DFT results

At the MACE-MPA-0 (machine-learned potential) level, tetragonal MnPtP in P4/nmm (remark: without LO-TO splitting) shows a top zone-centre optical mode of 354 1/cm.
According to TASK, YCuTe2 in P-3m1 has a m<sub>h</sub>* (harmonic average over directions) of 0.301 m₀.
According to WC, Mo3S4 in R-3 has a calculated bandgap of 0.00 eV. As measured, it has a band gap of 0 eV (Mo6PbS8 type, a metal, no gap).
At the PET-MAD-S 1.6 (machine-learned potential) level, orthorhombic GaSc<sub>2</sub>N<sub>3</sub> in Cmcm (ordering with Cmcm symmetry, 44% of pairs unlike) shows a volume per atom of 12.6 A^3/atom.
At the DFT-LDA level, trigonal Sn<sub>2</sub>GeS<sub>6</sub> in P-3m1 shows an electron effective mass m* of 0.46 m₀.
According to HSE, monoclinic ordered Hf<sub>0.5</sub>Zr<sub>0.5</sub>V<sub>2</sub> in Cm has a formation energy per atom of 0.06 eV/atom.
According to PET-OMat-S (machine-learned potential), HfAl3C2N2 in C2/m has a volume per atom of 10.4 A^3/atom.
At the rev-vdW-DF2 level, monoclinic AlSeF in C2/m shows a volume per atom of 19.1 A^3/atom.
At the SevenNet-0 (machine-learned potential) level, tetragonal CoPt<sub>4</sub>Ni<sub>3</sub> in I4/mmm shows a shear modulus (VRH average) of 75.55 GPa, an E<sub>VRH</sub> of 204.9 GPa, a second-order elastic constant C<sub>11</sub> of 288.4 GPa, a second-order elastic constant C<sub>12</sub> of 205.1 GPa, a second-order elastic constant C<sub>13</sub> of 208.5 GPa and a second-order elastic constant C<sub>33</sub> of 321.6 GPa.
According to WC, cubic NbFe<sub>2</sub> in Fd-3m has a net magnetic moment μ of 0.53 μB per atom.
At the HSE level, Sr2NiF6 in P-3m1 (remark: doubtful) shows an electron effective mass m* of 4.36 m₀.
At the r²SCAN level, In3Ga5Sb5As3 in Pmm2 shows a calculated density of 5.509 g/cc, a ⟨d<sub>NN</sub>⟩ of 2.623 Å, a unit-cell parameter a of 4.324 Å, a cell parameter along the b axis of 4.335 Å, a unit-cell parameter c of 24.55 Å and an average nearest-neighbor distance at the 4-coordinate Sb site of 2.692 Å.
According to HLE17, monoclinic C<sub>4</sub>H<sub>4</sub>O<sub>2</sub> in P2<sub>1</sub> has an electron effective mass m* of 2.67 m₀.
At the GGA-PBEsol level, orthorhombic Ag<sub>2</sub>HgSnSe<sub>4</sub> in Pmn2<sub>1</sub> (uniaxial ε_[010] = +3%, ε<sub>⊥</sub> = 0) shows an energy difference ΔE with respect to the unstrained lattice of 5.004 meV per atom and a uniaxial tensile stress (negative in compression) of 1.975 GPa.
At the GGA-PBEsol level, orthorhombic Pb<sub>4</sub>GaTaO<sub>8</sub> in Cmmm shows a formation energy per atom of -1.70 eV/atom.
According to r²SCAN, trigonal W<sub>2</sub>Mo<sub>2</sub>CrN<sub>5</sub> in P3m1 (at a pressure of 10 GPa) has a relative change in volume ΔV/V<sub>0</sub> of -2.510 %.
At the SG4 level, monoclinic Ag<sub>2</sub>In<sub>2</sub>S<sub>3</sub>Te in C2 shows a calculated lowest direct band-gap energy E<sub>dir</sub> of 0.264 eV.
At the HSE level, cubic MnGa<sub>4</sub> in Im-3m (sheared by +3% between the [110] and [001] axes) (remark: not the ground state) shows a N(E) within ~0.2 eV of E<sub>F</sub> of 0.295 states/eV per atom, a near-E<sub>F</sub> spin polarization of 39.01 %, a largest local magnetic moment (spin contribution) of 1.825 μ_B, an energy difference ΔE with respect to the unstrained lattice of 2.425 meV per atom and a shear stress of 1.688 GPa. In experiments on MnGa4 (Im-3m), the ordered moment is 0.8 μB (for Mn, at 1.5 K, by neutron powder diffraction, on a polycrystal).
According to r²SCAN, orthorhombic ordered Ge<sub>0.25</sub>Si<sub>0.75</sub> in Pmmn has a calculated bandgap of 0.74 eV.
According to r2SCAN+D3(BJ), orthorhombic C<sub>6</sub>H<sub>11</sub>AuCl<sub>2</sub>S<sub>3</sub> in P2<sub>1</sub>2<sub>1</sub>2<sub>1</sub> (uniaxial [001] strain of +1%) has a calculated bandgap of 3.54 eV.
According to PET-OMat-S (machine-learned potential), tetragonal V<sub>2</sub>Al in I4/mmm has a volume per atom of 14.3 A^3/atom.
At the r²SCAN level, rhombohedral Co<sub>4</sub>Al<sub>3</sub>Si in R3 (sheared by +3.6% between the [1-100] and [0001] axes) shows a N(E) within ~0.2 eV of E<sub>F</sub> of 0.751 states/eV per atom, an energy difference ΔE with respect to the unstrained lattice of 4.932 meV per atom and a shear stress of 3.787 GPa.
According to optB86b-vdW, tetragonal Ca<sub>2</sub>MgAuN in P4/mmm has a formation energy per atom of -0.81 eV/atom.
At the r²SCAN level, tetragonal Cu<sub>5</sub>Li<sub>4</sub> in I4/mmm (remark: doubtful) shows a N(E) within ~0.2 eV of E<sub>F</sub> of 0.325 states/eV per atom.